| compound | symmetry | case | observed | method | remark | result |
|---|---|---|---|---|---|---|
| CrBr2Cl | - | free-standing 2D crystal | - | HSEsol | - | calculated band gap 3.4 eV |
| niobium disulphide | - | neutral S vacancy (V_S) in a sheet, in the sulfur-rich limit, using a cell of 36 atoms | - | DFT-PBE | - | formation energy 1.6 eV |
| Al2Cu | Immm | (110) surface, 4.5 Å film | - | DFT-PBE | - | density of states within about 0.2 eV of the Fermi level 0.522 states/eV per atom |
| InGaNAs(11-20) slab | P3m1, #156 | 3.7 Å thick film | - | DFT-PBE | - | calculated smallest direct gap 1.289 eV |
| magnesium indium selenide | R-3m, #166 | free-standing 2D crystal, layer count 1 | - | r2SCAN+rVV10 | - | ionization energy 5.6 eV |
| rock-salt sodium bromide | Fm-3m, #225 | Te dopant on a Br site (Te_Br), site fraction 1/16 | - | DFT-PBEsol | - | net spin moment of the cell 1 μB; largest spin moment on one atom 0.396 μB |
| BAl2InSb2As2 | Amm2, #38 | - | - | PET-OMAD-S (machine-learned potential) | - | longitudinal speed of sound in a polycrystal 4.515 km/s; transverse speed of sound in a polycrystal 2.492 km/s; elastic Debye temperature 285.8 K |
| Sc3GaAl2N6 | P1 | Hg substituting for Al (site 1 of 2), 1 in 4 | - | optB86b-vdW | doubtful: it includes the strain energy of another functional's geometry | substitution energy 6.4 eV |
| CoFe | - | (001) thin film, ~8 Å thick ({110} of the parent cubic lattice), outermost Fe replaced by Mn | - | DFT-PBEsol | - | mean distance to the nearest neighbour 2.405 Å; height between the outermost atoms 5.890 Å; distance from a replaced site to the nearest atom of the rest of the film 2.405 Å |
| Al3InGaAs5 | Pm, #6 | - | - | PET-MAD-S 1.6+D3(BJ) (machine-learned potential) | - | formation energy -0.5 eV/atom |
| HfTiC2(010) slab | Pmmn, #59 | 4.5 Å thick film | - | DFT-PBE | - | density of states within about 0.2 eV of the Fermi level 0.153 states/eV per atom |
| KNaSe | F-43m, #216 | - | - | DFT-HSE06 | - | calculated widest gap near the Fermi level 2.893 eV; calculated gap between filled and empty levels 2.893 eV |
| AgCu3Ni2Sn2 | Pm | neutral Ag-on-Sn antisite (site 1 of 2), 32-atom cell | - | DFT-PBEsol | - | density of states within about 0.4 eV of the Fermi level 0.455 states/eV per atom |
| β-HgS | F-43m | (110) surface, 10.4 Å film | HgS (phase not stated): ionisation energy 5.9 eV (photoelectric threshold) | DFT-PBEsol | - | ionization energy 5.5 eV |
| scandium monotelluride | P63/mmc, #194 | Zr dopant on a Sc site (Zr_Sc), 25% Zr-doped | - | DFT-r2SCAN | - | lattice constant a 4.147 Å; lattice constant c 13.65 Å; mean distance from the doped site to its 6 nearest neighbours 2.947 Å; change in volume per atom -0.358 % |
| PtSSe | P21/m | sheet, 3 layers | - | PBE+D3(BJ) | - | ionization energy 5.0 eV |
| TaNb2CN2(010) slab | Imm2, #44 | 8.8 Å thick film | - | DFT-PBEsol | - | density of states within about 0.2 eV of the Fermi level 0.408 states/eV per atom |
| CsCl-type rubidium bromide(110) slab | Pm-3m, #221 | 8.6 Å thick film | bulk RbBr (rocksalt, Fm-3m): band gap 7.4 eV | PBE+D3 | - | calculated smallest direct gap 3.654 eV |
| wurtzite indium(III) antimonide(11-20) slab | P63mc, #186 | 9.4 Å thick film | - | SevenNet-l3i5 (machine-learned potential) | - | surface energy 0.3 J/m2 |
| CsRbSe3 | Cmc21 | - | - | MACE-MPA-0 (machine-learned potential) | - | volume 39 Å³/atom |
| WMoSe4 | Pmmn, #59 | free-standing 2D crystal, 2-layer slab | - | PBE+D3(BJ) | - | cleavage energy 0.6 J/m2 |
| BiSc3Se2Te3S | - | neutral Sc vacancy (V_Sc) (next to 3 Se and 3 Te) in a sheet, cell size N_atoms = 20 | - | DFT-HSE06 | doubtful: the cell, or its vacuum, may be too small for this result | calculated widest gap near the Fermi level 0.828 eV; net spin moment of the cell 0.500 μB; largest spin moment on one atom 0.093 μB |
| Sn2Si3Ge5 | Cm, #8 | In dopant on a Sn site (In_Sn) (site 2 of 2), site fraction 1/6 | - | MACE-MPA-0 (machine-learned potential) | - | substitution energy 0.1 eV |
| MgZnRh4O8 | F-43m | - | - | DFT-PBE | - | mean electron effective mass 0.59 m_e |
| AlSb | F-43m | - | band gap 1.58 eV (indirect) | LAK | - | calculated widest gap near the Fermi level 1.652 eV; calculated gap between filled and empty levels 1.652 eV |
| TaNbRu2 | P4/mmm | - | - | PET-OMat-S (machine-learned potential) | without LO-TO splitting | highest zone-center phonon frequency 195 cm-1 |
| silver tetrachloroaluminate | C2/m, #12 | - | - | PBE+D3(BJ) | - | formation energy -1.2 eV/atom |
| In2Ga3AsN4 | P1 | Be substituting for Ga (site 1 of 3), 1 in 9 | - | DFT-r2SCAN | doubtful: it includes the strain energy of another functional's geometry | substitution energy 0.9 eV |
| NiCuZn2 | Pmmm, #47 | - | - | DFT-PBEsol | - | lattice constant a 2.638 Å; lattice constant b 3.404 Å; lattice constant c 5.292 Å; density 8.840 g/cm³; mean distance to the nearest neighbour 2.518 Å; shortest distance between two atoms 2.509 Å |
| wolframite-type scandium orthoniobate | P2/c, #13 | - | band gap 4.8 eV (monoclinic wolframite-type, powder, UV-vis diffuse reflectance) | DFT-r2SCAN | - | calculated smallest direct gap 4.027 eV |
| akimotoite (MgSiO3) | R-3 | - | MgSiO3 (enstatite, Pbca): band gap 8.8 eV (300 K, normal-incidence specular reflectance) | DFT-r2SCAN | - | calculated band gap 7.1 eV |
| rock-salt silver(I) chloride | - | Br dopant on a Cl site (Br_Cl), site fraction 1/16 | undoped AgCl (rock salt, Fm-3m): band gap 3.25 eV (indirect) | DFT-PBE | - | calculated widest gap near the Fermi level 0.872 eV; calculated gap between filled and empty levels 0.872 eV |